First-principles data

- chalcopyrite lithium selenogallate: HSE06 computed direct band gap 3.183 eV; vs lab value: band gap 3.4 eV (powder, optical band gap)
- Ba₂F₂Te₂Zn [P4̄m2, tetragonal], [001]–[100] shear strain: +2.25%: AK13 computed direct band gap 2.572 eV
- SSe₃SnZn₃ [P3m1, trigonal]: r²SCAN computed direct band gap 1.173 eV
- HgMgO₃Zn [P2/m, monoclinic], +2% uniaxial strain parallel to [001]: rev-vdW-DF2 computed direct band gap 1.157 eV
- magnesium tantalate [P4₂/mnm, tetragonal], +3% biaxial strain parallel to (001): LDA computed direct band gap 2.711 eV; vs lab value: MgTa2O6 (P42/mnm): optical gap 4.28 eV (at an unstated temperature, from the absorption edge in transmission, on a single crystal)
- AgBi3O6 [P2/m]: PBEsol computed direct band gap 0.757 eV
- SrSnF6 [Fm-3m]: r2SCAN+SOC computed direct band gap 6.697 eV
- Mg₅S₄Te [R3m, rhombohedral]: M08-SO computed direct band gap 3.434 eV
- GaLiSTe [I2₁2₁2₁, orthorhombic]: MS-PBEl computed direct band gap 2.445 eV
- Bi₂O₄Sr [R3̄m, rhombohedral]: r2SCAN+D3(BJ) computed direct band gap 2.930 eV
- CdO₆PbTe [P312, trigonal]: PBEsol computed direct band gap 0.903 eV
- lutetium titanate [C2/m, monoclinic], +1.5% uniaxial strain parallel to [001]: PBEsol computed direct band gap 3.736 eV